DFT results

We ran MACE-MPA-0+D3(BJ) (machine-learned potential) on monoclinic SnHfGeSiO8 (Pm) and found that its shear modulus (Hill average) is 114.2 GPa, its Young's modulus (Hill average) is 291.0 GPa, its highest zone-centre vibration of the computed cell is 829.2 cm⁻¹, its Poisson's ratio (Hill average) is 0.274, its longitudinal speed of sound in a polycrystal is 7.282 km/s and its transverse speed of sound in a polycrystal is 4.065 km/s.
We ran PBEsol on the point defect Sc_i⁰ in rhombohedral Sc2InAlO6 (R3) (40-atom cell, chemical potentials of the pure elements) and found that its defect formation energy is 1.7 eV.
When a neutral Li vacancy (3-fold site) in Li2NbBiO6 (R3) (40-atom cell, from the pure elements) is calculated with PBE, the defect formation energy is 5.2 eV.
When In8P3NAs4 (R3m) is calculated with PBEsol, the volume is 25 Å³ per atom.
When a two-dimensional crystal of Cr2BrCl5 is calculated with PBE+rVV10L+U (remark: doubtful: it includes the strain energy of another functional's geometry), the energy of mixing from CrBr3 and CrCl3 as such sheets is 1.871 meV/atom.
Measurements on bulk SnSe (orthorhombic GeS type, Pnma) find a band gap of 0.9 eV. We ran PBE on a (001) slab of rock-salt tin selenide (Fm-3m) (d_slab = 9.1 Å) and found that its calculated band gap is 0.4 eV.
We ran PBE on a (010) slab of orthorhombic Lu2YN3 (Immm) (d_slab = 4.8 Å) and found that its mean distance to the nearest neighbour is 2.245 Å, its distance between the film's outermost nuclei is 2.447 Å and its shortest distance between two atoms is 2.223 Å.
In experiments on undoped CuCrO2 (R-3m), the band gap is 3.2 eV. When the point defect Mn_Cr in monoclinic cuprous chromite (CuCrO2) (C2/m) (1 out of 8) is calculated with PBEsol (remark: doubtful), the calculated widest gap near the Fermi level is 0.294 eV.